First-principles data

formula & symmetry & system & theory & volume per atom [Å³/atom] & expt. \\
\hline
cadmium(II) selenide & P6$_{3}$/mmc & initial space group C2/m & r2SCAN+D3(BJ) & 27 & CdSe (P63mc): volume 28.05 Å³/atom (diffraction) \\
AgGaTe2 & I-42d & - & DFT (LDA) & 29 & volume 29.51 Å³/atom (diffraction) \\